DFT results

## 1T-HfTe2 (space group P-3m1)
DFT-PBEsol results
longitudinal speed of sound: 2.59 km/s
transverse speed of sound: 1.62 km/s
Debye temperature: 169 K

## LaCoGe<sub>3</sub> (space group I4mm)
LAK results
longitudinal speed of sound: 4.83 km/s
transverse speed of sound: 2.81 km/s
Debye temperature: 346 K

## YB<sub>6</sub> (yttrium hexaboride) (space group Pm-3m)
revPBE+D3 results
longitudinal speed of sound: 8.67 km/s
transverse speed of sound: 4.60 km/s
Debye temperature: 646 K
measured: Debye temperature 706 K (CaB6-type cubic, single crystal, calorimetric, low-temperature specific heat)

## chalcopyrite copper indium diselenide (space group I-42d)
DFT (LDA) results
longitudinal speed of sound: 4.13 km/s
transverse speed of sound: 2.02 km/s
Debye temperature: 234 K
measured: longitudinal speed of sound 4.143 km/s (polycrystal, 295 K, ultrasonic pulse-echo), transverse speed of sound 1.982 km/s (polycrystal, 295 K, ultrasonic pulse-echo), Debye temperature 228 K (calorimetric, adiabatic microcalorimetry from 2 K)

## CsH<sub>2</sub>PO<sub>4</sub> (cesium dihydrogen phosphate) (space group P2<sub>1</sub>/m)
vdW-DF-cx results
longitudinal speed of sound: 3.38 km/s
transverse speed of sound: 1.83 km/s
Debye temperature: 238 K

## cubic niobium-tin
revPBE+D3 results
longitudinal speed of sound: 5.13 km/s
transverse speed of sound: 2.21 km/s
Debye temperature: 284 K
measured: Debye temperature 228 K (0 K, calorimetric, sintered at 1700 C)

## HgCr<sub>2</sub>Se<sub>4</sub> (mercury chromium selenide) (space group Fd-3m)
DFT-r2SCAN results
longitudinal speed of sound: 4.09 km/s
transverse speed of sound: 2.05 km/s
Debye temperature: 239 K
measured: Debye temperature 540 K (spinel, high temperature range)

## rock-salt potassium chloride
DFT-r2SCAN results
longitudinal speed of sound: 4.09 km/s
transverse speed of sound: 2.29 km/s
Debye temperature: 233 K
measured: longitudinal speed of sound 3.88 km/s (298 K), transverse speed of sound 2.187 km/s (rock salt, 295 K, Hill average from single-crystal elastic constants, ultrasonic pulse), Debye temperature 231 K (single crystal)

## hcp hafnium
OFR2 results
longitudinal speed of sound: 3.79 km/s
transverse speed of sound: 2.11 km/s
Debye temperature: 251 K
measured: longitudinal speed of sound 3840 m/s (polycrystal), transverse speed of sound 2000 m/s (hcp), Debye temperature 252 K (99.96% purity)

## V<sub>4</sub>O<sub>7</sub> (tetravanadium heptoxide) (space group P-1)
DFT-r2SCAN results
longitudinal speed of sound: 8.36 km/s
transverse speed of sound: 4.31 km/s
Debye temperature: 663 K
measured: Debye temperature 729 K

## rutile CrO2 (space group P42/mnm)
r²SCAN+U results
longitudinal speed of sound: 9.05 km/s
transverse speed of sound: 4.91 km/s
Debye temperature: 756 K

## hexagonal rhenium diboride
revPBE results
longitudinal speed of sound: 7.45 km/s
transverse speed of sound: 4.65 km/s
Debye temperature: 721 K
measured: Debye temperature 738 K (polycrystal, 300 K, from elastic constants, resonant ultrasound spectroscopy)

## paraguanajuatite (bismuth selenide)
r²SCAN+D4 results
longitudinal speed of sound: 2.74 km/s
transverse speed of sound: 1.59 km/s
Debye temperature: 163 K
measured: Debye temperature 182 K (0 K)

## skutterudite LaOs<sub>4</sub>Sb<sub>12</sub>
r²SCAN+D4 results
longitudinal speed of sound: 4.53 km/s
transverse speed of sound: 2.56 km/s
Debye temperature: 292 K
measured: Debye temperature 270 K (single crystal, calorimetric, relaxation calorimetry)

## Sr (space group Fm-3m)
optB88-vdW results
longitudinal speed of sound: 2.85 km/s
transverse speed of sound: 1.62 km/s
Debye temperature: 133 K
measured: longitudinal speed of sound 2780 m/s (293 K), transverse speed of sound 1.45 km/s, Debye temperature 147 K (fcc)

## monoclinic bismuth oxide
revPBE+D3 results
longitudinal speed of sound: 3.43 km/s
transverse speed of sound: 1.87 km/s
Debye temperature: 241 K
measured: Debye temperature 316 K (α)